Simulation summary

crystal & space group & case & functional & computed band gap [eV] & measured \\
\hline
rock-salt LaP & Fm3̄m & -1.5% biaxial strain in the (001) plane & DFT (r2SCAN) & 0.00 & - \\
zinc-blende CuCl & - & +1% uniaxial strain along [001] & PBE+D4 & 0.53 & unstrained CuCl (F-43m): band gap = 3.4 eV (0 K) \\
zinc-blende BeSe & F-43m & -3.6% uniaxial strain along [111], other dimensions held & hybrid DFT (HSE06) & 3.15 & unstrained BeSe (F-43m): band gap = 4.0 eV \\
ilmenite-type ZnGeO3 & R-3 & at 4.5 GPa & PBEsol+D3(BJ) & 2.45 & - \\
ScAlO₃ & R3̄c & - & DFT-LDA & 4.03 & - \\
NaLiTa₂O₆ & R3 & -3% biaxial strain in the (10-10) plane, other dimensions held & DFT (PBE) & 3.44 & - \\
PbHfO₃ & P4mm & on the lattice of PbTiO3 & hybrid DFT (HSE06) & 3.24 & unstrained PbHfO3 (perovskite, Pbam): band gap = 3.4 eV (optical measurement) \\
LiICl2 & R-3m & - & HSEsol & 2.61 & - \\
ScPb₂NbO₆ & P4/mmm & - & hybrid DFT (HSE06) & 2.40 & ScPb2NbO6 (alloy, Pm-3m): band gap = 3.2 eV (optical absorption edge) \\
GeAs2S2Te2 & Cm & - & HSEsol & 0.15 & - \\
KScO₂ & I4₁/amd & - & DFT-LDA & 2.53 & - \\
WVO₄ & Cmmm & -3% uniaxial strain along [100], other dimensions held & DFT (PBEsol) & 0.00 & - \\
LaAlO₃ & Imma & - & DFT (PBE) & 3.82 & LaAlO3 (perovskite, R-3c): band gap = 5.6 eV \\
Sc₂YN₃ & I4/mmm & - & DFT (r2SCAN) & 0.35 & - \\
Zn₈S₇Se & P3m1 & at 20 GPa & mBJ & 3.38 & - \\
rock-salt RbF & Fm3̄m & - & GW (G₀W₀@LDA) & 9.14 & band gap = 10.0 eV (approximate value) \\
Zr₅CuSb₃ & P6₃/mcm & - & DFT (PBE) & 0.00 & - \\
SnSi11 & C222 & -1.6% biaxial strain in the (001) plane & DFT (PBEsol) & 0.00 & - \\
Janus SnSSe & P3m1 & - & HSE06+D3(BJ) & 1.48 & SnSSe (alloy, P-3m1): band gap = 1.59 eV (nanostructure, diffuse reflectance) \\
Ge₇Si & C2/m & +0.5% biaxial strain in the (001) plane & HSE06@PBE & 0.75 & - \\
CuAlTi₂O₆ & R3 & +2.4% biaxial strain in the (0001) plane & GW (G₀W₀@PBE) & 1.86 & - \\
TaSiC₂ & P6₃mc & - & DFT-LDA & 0.00 & - \\
Fe₄Co₃Ni & P4/mmm & +0.5% uniaxial strain along [110] & DFT (PBE) & 0.00 & - \\
Cu₂Sc₃GaO₈ & R3̄m & +3% biaxial strain in the (11-20) plane & PBEsol+U & 1.45 & - \\
cristobalite-like BPO₄ & - & -2% biaxial strain in the (001) plane & HSE06@PBE & 9.33 & - \\
In₄TeSe₂S & P3m1 & - & PBE+D3(BJ) & 0.32 & - \\
Ta3CN2 & C2/m & - & rSCAN & 0.00 & - \\
L11 PtCu & R3̄m & - & LDA (VWN) & 0.00 & - \\
Pb3SnTi2O9 & P4/mmm & - & PBEsol0 & 3.64 & - \\
TiSnSe₂S₂ & - & two-dimensional structure, on the lattice of ZrSnSe2S2 & DFT (PBEsol) & 0.00 & - \\
GaBSb₂ & P4̄m2 & at 4 GPa & revPBE+D3(BJ) & 0.00 & - \\
HfSnCl₈ & P2 & -4.5% uniaxial strain along [100], other dimensions held & DFT (PBE) & 2.26 & - \\